DFT-PBEsol run on Zr2PdAl3 intermetallic (#166), +1.5% uniaxial strain along [1-100] finished: volume = 17.2 Å³ per atom
DFT-r2SCAN run on cobalt diantimonide (#140) finished: volume = 19.1 Å³ per atom
MS2 run on copper gallium silicide Cu2GaSi (#123) finished: calculated bandgap energy = 0.00 eV
HSE06@PBE run on half-Heusler lithium zinc nitride finished: calculated bandgap energy = 1.92 eV [expt.: band gap 1.91 eV (at an unstated temperature)]